{"compound": "HgIn4SeTe2", "space_group": "P2/m, no. 10", "method": "r²SCAN", "volume [Å³ per atom]": 28.4}
{"compound": "Ba2F6Mg", "space_group": "I4/mmm, no. 139", "system": "-0.75% biaxial strain in the (001) plane", "method": "r²SCAN", "volume [Å³ per atom]": 14.7}
{"compound": "Pt (platinum)", "system": "+1% biaxial strain in the (110) plane", "experiment": "unstrained Pt (Fm-3m): volume = 15.08 Å³/atom (diffraction)", "method": "HSE", "volume [Å³ per atom]": 15.2}
{"compound": "Pb4S4SeSn", "space_group": "R3m, no. 160", "method": "r²SCAN", "volume [Å³ per atom]": 26.8}
{"compound": "ordered In0.75Ga0.25Te0.25Se0.75", "space_group": "Pm, no. 6", "method": "DFT-LDA", "remark": "doubtful: it relaxed to a cell whose proportions differ from the given one's by over 8%", "volume [Å³ per atom]": 25.1}
{"compound": "ordered Ca3Si0.5Ge0.5O", "space_group": "Imm2, no. 44", "method": "GGA-PBEsol", "volume [Å³ per atom]": 20.3}
{"compound": "LuGaO3", "space_group": "Imma", "method": "MACE-MPA-0 (machine-learned potential)", "volume [Å³ per atom]": 11.1}
{"compound": "Mo5Ti", "space_group": "P-1, no. 2", "method": "HSE", "volume [Å³ per atom]": 15.4}
{"compound": "Ca2CdI6", "space_group": "P-31m, no. 162", "method": "r2SCAN+D3(BJ)", "volume [Å³ per atom]": 39.2}
{"compound": "CGe5Si6", "space_group": "P31m, no. 157", "method": "GGA-PBEsol", "volume [Å³ per atom]": 18.9}
{"compound": "ordered BiSeI0.5Br0.5", "space_group": "Pm, no. 6", "method": "rVV10", "volume [Å³ per atom]": 34.3}
{"compound": "Ta3Ga4", "space_group": "Immm", "method": "HSE", "volume [Å³ per atom]": 16.2}
{"compound": "SSe3Te2Zr3", "space_group": "P3m1, no. 156", "method": "BEEF-vdW", "volume [Å³ per atom]": 29.1}
{"compound": "wurtzite gallium(III) phosphide", "space_group": "P6_3mc, no. 186", "system": "-0.75% biaxial strain in the (10-10) plane", "experiment": "unstrained GaP (F-43m): volume = 20.24 Å³/atom (diffraction)", "method": "GFN1-xTB (tight binding)", "volume [Å³ per atom]": 22.3}
{"compound": "CoSc4", "space_group": "I4/m, no. 87", "system": "+0.5% biaxial strain in the (100) plane", "method": "r²SCAN", "volume [Å³ per atom]": 21.0}
{"compound": "CaCu2S2", "space_group": "P-3m1, no. 164", "method": "GGA-PBEsol", "volume [Å³ per atom]": 16.5}
{"compound": "Hf2V2C3N", "space_group": "Pmmm", "method": "r²SCAN", "volume [Å³ per atom]": 10.8}
{"compound": "NaCaLaBr6", "space_group": "P3", "method": "PET-OMat-S (machine-learned potential)", "volume [Å³ per atom]": 28.8}
{"compound": "Al2SSeTe", "space_group": "Cc, no. 9", "method": "SevenNet-l3i5 (machine-learned potential)", "volume [Å³ per atom]": 28.3}
{"compound": "CoSiTa4", "space_group": "I422, no. 97", "system": "-1.6% uniaxial strain along [110]", "method": "GGA-PBEsol", "volume [Å³ per atom]": 15.4}
{"compound": "GeTa", "space_group": "P2_13, no. 198", "method": "GGA-PBEsol", "volume [Å³ per atom]": 16.4}
{"compound": "HfN2Zn", "space_group": "I4_1/amd, no. 141", "method": "GGA-PBEsol", "volume [Å³ per atom]": 11.2}
{"compound": "IrLiPSc", "space_group": "F-43m, no. 216", "method": "r²SCAN", "volume [Å³ per atom]": 14.0}
{"compound": "Ca3W2O9", "space_group": "R-3m", "method": "HSE", "volume [Å³ per atom]": 12.0}
{"compound": "O4SnTi", "space_group": "I-4m2, no. 119", "system": "+4.5% biaxial strain in the (001) plane", "method": "rigid-ion Morse (force field)", "volume [Å³ per atom]": 12.9}
{"compound": "Au2MgSrZn2", "space_group": "P-3m1, no. 164", "method": "vdW-DF-C09", "volume [Å³ per atom]": 20.2}
{"compound": "CdSnGeO4", "space_group": "Pmc21", "method": "HSE", "volume [Å³ per atom]": 13.1}
{"compound": "SrHfCu4Al2", "space_group": "P-6m2", "method": "MACE-MPA-0 (machine-learned potential)", "volume [Å³ per atom]": 18.0}
{"compound": "Al2GaN3", "space_group": "P6_3mc, no. 186", "system": "+0.5% biaxial strain in the (0001) plane", "method": "GGA-PBEsol", "volume [Å³ per atom]": 10.8}
{"compound": "Ba2TlTaO6", "space_group": "Fm-3m", "system": "-1.6% uniaxial strain along [001]", "method": "PET-OMat-S (machine-learned potential)", "volume [Å³ per atom]": 15.4}
{"compound": "Al2N3Sc", "space_group": "P3m1, no. 156", "system": "at 4 GPa", "method": "r²SCAN", "volume [Å³ per atom]": 11.5}
{"compound": "ordered Cd0.25Zn0.75S0.25Se0.75", "space_group": "Cm, no. 8", "method": "PET-OMat-S (machine-learned potential)", "volume [Å³ per atom]": 24.2}